{"compound": "Br48 Lu1 Sb15", "space_group": "Cm", "system": "(021) facet", "method": "r²SCAN+rVV10", "surface energy [J/m2]": 0.2}
{"compound": "Cu1 Hg2 In1 Se4", "space_group": "I4̄2m", "method": "DFT-HSE06", "calculated band gap [eV]": 0.2}
{"compound": "Ag2 Ga2 S1 Te3", "space_group": "C2", "method": "r²SCAN+rVV10", "volume [Å³/atom]": 28}
{"compound": "Zn3BeS4", "space_group": "I-42m", "system": "start: r²SCAN", "method": "GW (G0W0 from r²SCAN)", "calculated band gap [eV]": 4.3}
{"compound": "Ga2GeO5", "space_group": "P-1", "system": "(010) surface", "method": "DFT-r2SCAN", "surface energy [J/m2]": 0.9}
{"compound": "Ga1 O6 Pr3", "space_group": "Cmc2₁", "method": "DFT-HSE06", "remark": "4f levels left out", "calculated band gap [eV]": 5.3}
{"compound": "CsGaTe2", "space_group": "C2/c", "method": "r²SCAN+rVV10", "shear modulus [GPa]": 6, "Young's modulus [GPa]": 17}
{"compound": "ordered BiTe₀.₅S₂.₅", "space_group": "Cmcm", "system": "(110) facet", "method": "r²SCAN+rVV10", "ionization energy [eV]": 6.0}
{"compound": "Ni12 Si7 Y2", "space_group": "P6̄", "system": "(0001) facet, nonmagnetic calculation", "method": "DFT-r2SCAN", "surface energy [J/m2]": 2.1}
{"compound": "C2 Ta1 Y2", "space_group": "C2/c", "method": "DFT-r2SCAN", "net moment [μB/atom]": 0.0}
{"compound": "Ca23 O32 Ti4 Zn1", "space_group": "Cmmm", "method": "PBE0", "energy of formation [eV/atom]": -3.0}
{"compound": "N3 Sc2 Ti2", "space_group": "C2/m", "system": "(311̄) facet", "method": "RPBE", "adsorption energy of N by RPBE [eV]": -2.39}
{"compound": "Au1 Fe8 Se15", "space_group": "P1", "system": "(111) facet", "method": "DFT-r2SCAN", "surface energy [J/m2]": 0.4}
{"compound": "Ge1 Mg2 N4 Sn1", "space_group": "Pmn2₁", "system": "K interstitial (Kᵢ)", "method": "the study of a defect (r²SCAN, against HSE06's band edges)", "defect's formation energy in mid-gap, under the growth that favours it [eV]": 5.52}
{"compound": "c-HfO₂", "system": "(110) facet", "method": "DFT-r2SCAN", "remark": "perhaps lowered by a distortion", "surface energy [J/m2]": 1.4}
{"compound": "GdAl3", "space_group": "P63/mmc", "method": "DFT-r2SCAN", "energy of the cheapest swap of two unlike atoms [eV]": 3.53}
{"compound": "Cl2 F1 Tb1", "space_group": "C2/c", "method": "DFT-HSE06", "remark": "4f levels left out", "calculated least direct gap [eV]": 6.28}
{"compound": "Ru1 Sc3 Si3", "space_group": "Pnma", "system": "(102) facet", "method": "r²SCAN+rVV10", "surface energy [J/m2]": 1.9}
{"compound": "Al7 Mg5 O16", "space_group": "P2/m", "system": "(001) facet", "method": "DFT-r2SCAN", "adsorption energy of whole CH4 in r2SCAN [eV]": -0.10}
{"compound": "Zr14Al28C35O", "space_group": "R3", "system": "no spin", "method": "DFT-r2SCAN", "calculated band gap [eV]": 0.0}
{"compound": "Mg2 S3 Zn1", "space_group": "Cc", "system": "Bi on the S site (BiS)", "method": "r²SCAN, against HSE06's band edges", "defect's donor level, below the conduction-band bottom [eV]": 2.55, "defect's acceptor level, above the valence-band top [eV]": 2.46, "defect's deepest level, from the nearer band edge [eV]": 1.63}
{"compound": "O10 P3 V2", "space_group": "P2₁/m", "method": "r²SCAN+rVV10, with faces that a learned potential relaxed and DFT didn't", "formation energy of a 5 nm particle, from slabs that a learned potential relaxed and DFT didn't [eV per atom]": -2.386}
{"compound": "Mn1 Nb2 O6", "space_group": "Pbcn", "method": "DFT-HSE06", "largest atomic moment [μB]": 4.24, "magnetisation [T]": 0.00, "lead of parallel spins over the best other order [meV per magnetic atom]": -4}
{"compound": "Gd4 Pb1 Sb2", "space_group": "I4̄2d", "method": "r²SCAN+rVV10", "shear modulus [GPa]": 35, "Young's modulus [GPa]": 90}
{"compound": "O4 Ti2 V1", "space_group": "C2/c", "system": "element: V", "method": "PBEsol+U+V", "mean U by linear response [eV]": 6.45, "mean V to the ligands by linear response [eV]": 0.95, "d share of the valence-band top by PBEsol+U+V [%]": 71}
{"compound": "In1 Na3 O3", "space_group": "P1̄", "method": "DFT-r2SCAN", "density [g/cm³]": 3.62, "energy above competing phases [meV/atom]": 57, "cohesive energy [eV/atom]": 3.62}
{"compound": "LiNbO3-type ZnTiO3", "space_group": "R3c", "method": "r²SCANh", "energy of formation [eV/atom]": -2.7, "lab value": "ZnTiO3 (R-3): formation enthalpy -309.1 kcal/mol (298 K)"}
{"compound": "C1 O3 Rb2", "space_group": "P2₁/c", "method": "r²SCAN+rVV10", "volume [Å³/atom]": 17, "lab value": "volume 17.98 Å³/atom (diffraction)"}
{"compound": "As8 Cu1 Hg8 P7", "space_group": "Cm", "method": "r²SCAN+rVV10", "shear modulus [GPa]": 12, "Young's modulus [GPa]": 32}
{"compound": "half-Heusler MgAuSn", "system": "(111) facet", "method": "r²SCAN+rVV10", "surface energy [J/m2]": 1.0}
{"compound": "Cu2 Ga3 Nd3", "space_group": "Cmcm", "method": "DFT-r2SCAN", "density [g/cm³]": 7.35, "energy above competing phases [meV/atom]": 13, "states at Fermi level [per eV per atom]": 0.69}
{"compound": "zircon-type NbBO₄", "method": "the study of doping limits (r²SCAN, against HSE06's band edges)", "n-type doping limit below the conduction-band bottom [eV]": -0.73, "p-type doping limit above the valence-band top [eV]": 0.99}